Simulation summary

[r2SCAN] LiTlCd2FeS4 (P3m1): E_f = -0.73 eV atom⁻¹
[r2SCAN+rVV10] PdZrF8 (Pca2_1): density ρ = 4.50 g/cc, decomposition energy (negative if stable) = 39 meV atom⁻¹, E_coh = 4.45 eV atom⁻¹
[r2SCAN+rVV10] CaSn2Se4F2 (R-3m): volume per atom = 22.3 Å³ per atom
[HSE06] BiNiO2F (Cc): theoretical Eg = 3.60 eV
[r2SCAN+U] Sr2MnTc3O9 (Pnma): largest local moment = 4.29 Bohr magnetons, net magnetization = 0.00 T, magnetic energy difference ΔE = E_other − EFM (lowest-energy other order) = -225 meV per magnetic atom
[the RPA on formation and cohesion (on r2SCAN's orbitals)] ZrMo3B2C2 (Amm2): RPA cohesive energy = 6.79 eV atom⁻¹
[r2SCAN] ErRuO4 (P2_1/c): density ρ = 7.85 g/cc, decomposition energy (negative if stable) = -34 meV atom⁻¹
[r2SCAN+U] Cu3O4 (P2_1): G-modulus = 53 GPa, elastic modulus = 136 GPa
[r2SCAN] PaNiAg4 (P4/nmm): total magnetic moment per atom = 0.00 μ_B/atom
[r2SCAN] BiAl(BO3)2 (C2): density ρ = 4.35 g/cc, decomposition energy (negative if stable) = 26 meV atom⁻¹, E_coh = 5.99 eV atom⁻¹
[r2SCAN] TiSn2 (I4/mmm): E_f = 0.02 eV atom⁻¹
[r2SCAN] NbWMn2 (Fm-3m): E_f = 0.16 eV atom⁻¹
[PBEsol] Li2Pd2H (Cmce): volume per atom = 11.0 Å³ per atom
[r2SCAN] SrCuS2O6 (P-1): theoretical smallest direct gap = 0.89 eV
[r2SCAN+rVV10] YMnB (Cmcm): E_f = -0.26 eV atom⁻¹
[r2SCAN] Bi2Cu4S5 (R-3m): density ρ = 6.53 g/cc, decomposition energy (negative if stable) = 118 meV atom⁻¹, E_coh = 3.38 eV atom⁻¹, total DOS at the Fermi energy = 0.37 per eV per atom
[r2SCAN] Y3O5 (P6_3/mcm): volume per atom = 12.2 Å³ per atom
[r2SCAN] Al6B (R-3m): density ρ = 2.81 g/cc, decomposition energy (negative if stable) = 32 meV atom⁻¹, E_coh = 3.95 eV atom⁻¹, total DOS at the Fermi energy = 0.30 per eV per atom
[r2SCAN] Ba2LaGaS5 (Pbcm): density ρ = 4.57 g/cc, E_coh = 4.92 eV atom⁻¹
[r2SCAN] VCoRuSi (P4/nmm), (1 0 1) surface plane: E_vac − EF = 4.87 eV
[r2SCAN+rVV10] Co2RhSb3 (P2/m): volume per atom = 18.7 Å³ per atom
[r2SCAN] CsW4O12 (Im-3m): E_f = -2.17 eV atom⁻¹
[r2SCAN+U+rVV10] CoSn2O6 (P-1): volume per atom = 11.4 Å³ per atom
[r2SCAN] SrCoN (I4/mmm): G-modulus = 32 GPa, elastic modulus = 83 GPa
[r2SCAN+U] MnFe2IrO6 (R-3): volume per atom = 10.6 Å³ per atom
[r2SCAN+rVV10] Be2TeSe (P4/nmm): E_f = -0.51 eV atom⁻¹
[r2SCAN+rVV10] ZnGaSe2 (Pm): volume per atom = 23.6 Å³ per atom
[r2SCAN+rVV10] Zn3SnO5 (Pmc21): E_f = -1.70 eV atom⁻¹
[PET-OMat, harmonic, on a structure that the potential relaxed and DFT didn't] BaLaSbO5 (P2_1/c): lowest zone-center optical phonon frequency (MLIP, imaginary shown as negative) = 49 cm-1, highest Γ-point phonon frequency without LO-TO splitting (machine-learning potential) = 670 cm-1, MLIP-predicted frequency of the softest cell-doubling mode (negative for an unstable mode) = 27 cm-1, imaginary soft-mode frequency from an ML potential (most negative value, 0 if none) = 0 cm-1, highest phonon wavenumber calculated with a machine-learning force field = 681 cm-1, MLIP-predicted mean phonon wavenumber = 290 cm-1
[r2SCAN+rVV10] Ni2CdPb (Fm-3m): bulk modulus B0 = 120 GPa
[r2SCAN] Pt4Ge5 (Pmn2_1): volume per atom = 17.2 Å³ per atom
[r2SCAN+rVV10] Ba3Ti3O6(BO3)2 (P-62m): volume per atom = 12.7 Å³ per atom [measured: volume 13.03 Å³/atom (diffraction)]